Calculations on As₂Cu₃O₈ (P1̄) with DFT (PBEsol) (remark: not the ground state) yield a volume of 11.9 A^3/atom. As measured, As2Cu3O8 (P21/c) has a volume of 11.85 Å³/atom (diffraction).
Calculations on Co₂IrRhZr₄ (Amm2) with MACE-MPA-0 (machine-learned potential) yield a volume of 17.6 A^3/atom.
With rVV10, we obtain for C4F6 (R-3m) a volume of 13.3 A^3/atom.
With DFT (LDA), we obtain for sodium iron trifluoride (Cmcm) a volume of 10.7 A^3/atom. Measurements on it find a volume of 11.95 Å³/atom (300 K, diffraction).